Simulation summary

TiWN2 (P4/mmm) | r2SCAN | incompressibility 340 GPa
BiZnO3 (bismuth zinc oxide) (R3, rhombohedral) | r2SCAN | phonon free energy at 50 K 51 meV atom⁻¹ | phonon free energy at 100 K 48 meV atom⁻¹ | phonon free energy at 200 K 35 meV atom⁻¹ | phonon free energy at 298 K 13 meV atom⁻¹ | phonon free energy at 600 K -94 meV atom⁻¹ | phonon free energy at 1000 K -293 meV atom⁻¹
chromous phosphate (Cr3(PO4)2) (P2_1/c, monoclinic) | r2SCAN+U | phonon cutoff frequency 1194 cm-1 | average phonon frequency ⟨ω⟩ 469 cm-1 | Debye temperature θD from the average phonon frequency 900 K | width of the largest phonon bandgap 274 cm-1 | ZPVE 87.2 meV atom⁻¹ | isochoric specific heat capacity (298 K) 0.627 J/(g K)
L12 FePd3 (Pm-3m) | r2SCAN | average phonon frequency of the Fe atoms 160 cm-1 | average phonon frequency of the Pd atoms 144 cm-1
PtGaO4 (I41md), at 300 K | r2SCAN | phonon frequency below which 50% of the heat is carried for a grain size of 100 nm 111 cm-1 | phonon frequency below which 90% of the heat is carried for a grain size of 100 nm 209 cm-1
Fe11Si5 (Pm-3m) | PBEsol | electron-phonon coupling strength in the minority spin channel 0.10 | transport EPC parameter in the minority spin channel 0.12
Cs2SnSe3 (cesium tin selenide) (C2/m, monoclinic) | r2SCAN+rVV10 | volume per atom 39 Å³/atom [experiment: volume 41.20 Å³/atom (diffraction)]
titanium(IV) sulfide (TiS2) (P6_3mc, hexagonal) | r2SCAN+rVV10 | shortest Ti–S bond length 2.42 angstrom
MnCo2Ga3 (P4/mmm) | r2SCAN | root mean square atomic displacement (Mn, ∥ c, 298 K) 0.088 angstrom | root mean square atomic displacement (Mn, ⊥ c, 298 K) 0.076 angstrom | root mean square atomic displacement (Co, ∥ c, 298 K) 0.083 angstrom | root mean square atomic displacement (Co, ⊥ c, 298 K) 0.070 angstrom | root mean square atomic displacement (Ga, ∥ c, 298 K) 0.073 angstrom | root mean square atomic displacement (Ga, ⊥ c, 298 K) 0.071 angstrom
Ca2CuZn2As3 (calcium copper zinc arsenide) (P6_3/mmc, hexagonal) | r2SCAN | strongest IR peak position 194 cm-1 | integrated intensity of the strongest infrared absorption band 1117 km/mol | combined IR intensity of all vibrational modes 2400 km/mol | highest polar LO phonon frequency 245 cm-1
RhAsS (Pca2_1, orthorhombic) | r2SCAN + SOC (remark: The undoped crystal's own electrons and holes change the coefficient by 10 μV/K or more up to 10¹⁸ per cm³ at 900 K, and the second set's often at heavier doping and lower temperature too. Those values hang on the gap, and on giving electrons and holes the same relaxation time. r2SCAN usually makes a gap too narrow. HSE06 gives these bands a gap of 1.83 eV) | Seebeck coefficient S of the undoped material at 900 K 149 uV/K
Cs3ZnCl5 (cesium zinc chloride) (I4/mcm, tetragonal), conduction-band electrons | r2SCAN + SOC | Seebeck coefficient at 600 K and a carrier concentration of 1e+18 cm⁻³ -484 uV/K | Seebeck coefficient at 600 K and a carrier concentration of 1e+19 cm⁻³ -289 uV/K | Seebeck coefficient at 600 K and a carrier concentration of 1e+20 cm⁻³ -118 uV/K